Computed values

## TiCrP (P-62m)
HSEsol results
volume: 12 Å³ per atom
experiment: volume = 12.96 Å³/atom (diffraction)